Compound, Symmetry, Functional, Superconducting transition temperature from isotropic Eliashberg theory [K], measured
trigonal BaSi2, P-3m1, isotropic Eliashberg theory in PBEsol, 0.3, superconducting temperature 6.8 K (EuGe2 type)
YPd2Sn, Fm-3m, isotropic Eliashberg theory in PBEsol, 5.1, superconducting temperature 4.9 K
cubic Ti3AlH, Pm-3m, isotropic Eliashberg theory in PBEsol, 3.1, -
cubic Pd3AuH, Pm-3m, isotropic Eliashberg theory in PBEsol, 0.0, -
trigonal LaCuSiH, P3m1, isotropic Eliashberg theory in PBEsol, 1.0, -
cubic LuRu, Pm-3m, isotropic Eliashberg theory in PBEsol, 0.3, -
AuCu3-type YSn3, Pm-3m, isotropic Eliashberg theory in PBEsol, 5.3, -
tetragonal Th2Sc, I4/mmm, isotropic Eliashberg theory in PBEsol, 1.4, -